Computed values

WC predicts that gallium aluminum antimonide (GaAl2Sb3) (space group P3m1) has a calculated Eg (direct) of 0.418 eV.

DFT-LDA predicts that Ga4TeSeS2 (space group Cm) has a calculated Eg (direct) of 0.768 eV.

HSE06 hybrid DFT predicts that Rb2TeBr3Cl3 (space group Cm) has a calculated Eg (direct) of 3.284 eV.

r²SCAN+D3(BJ)+SOC predicts that bismuth selenobromide (space group P6_3mc) (+2.25% equibiaxial strain in (0001)) has a calculated Eg (direct) of 0.735 eV. Experimentally, BiSeBr (Pnma) has a smallest direct gap of 1.54 eV (film, room-temperature photoluminescence peak).

TASK gives scandium indium aluminum nitride (Sc2InAl2N5) (space group R-3m) (-2.4% equibiaxial strain in (0001)) a calculated Eg (direct) of 2.323 eV.

HSE06 hybrid DFT predicts that ScSr2SbO6 (space group C2/m) has a calculated Eg (direct) of 5.682 eV.

HSEsol predicts that GaPSiTe (space group P3m1) has a calculated Eg (direct) of 1.062 eV.

DD-r²SCANH gives indium aluminum antimonide (InAl3Sb4) (space group R3m) a calculated Eg (direct) of 1.596 eV.

HISS predicts that Ca2NI (space group P6_3/mmc) (P = 1 GPa) has a calculated Eg (direct) of 4.057 eV.

r²SCAN+D3(BJ) gives Sr2OPo (space group P4/nmm) (+3% shear strain between [001] and [110]) a calculated Eg (direct) of 2.244 eV.

HSE06 hybrid DFT gives calcium gold nitride (Ca2AuN) (space group R3m) a calculated Eg (direct) of 1.192 eV.

HSE06 hybrid DFT gives In5P2As3 (space group Imm2) a calculated Eg (direct) of 0.760 eV. As measured, In5P2As3 (alloy, F-43m) has a band gap of 0.79 eV (film, 77 K, photoluminescence).

DFT (PBEsol) predicts that francium hafnium fluoride (Fr2HfF6) (space group P-3m1) has a calculated Eg (direct) of 6.878 eV.

HISS gives zinc-blende indium antimonide (space group F-43m) (-1% axial strain in the [110] direction) a calculated Eg (direct) of 0.730 eV, a strain energy per atom of 0.797 meV/atom and a uniaxial stress σ (positive in tension) of -0.742 GPa. When unstrained InSb (F-43m) is measured, the band gap is 0.16 eV.

r2SCAN meta-GGA predicts that barium titanium nitride (BaTiN2) (space group P4/nmm) has a calculated Eg (direct) of 1.206 eV.

B3PW91 predicts that barium silver titanium fluoride (BaAg2TiF8) (space group P2/m) (-0.75% equibiaxial strain in (100)) has a calculated Eg (direct) of 3.901 eV.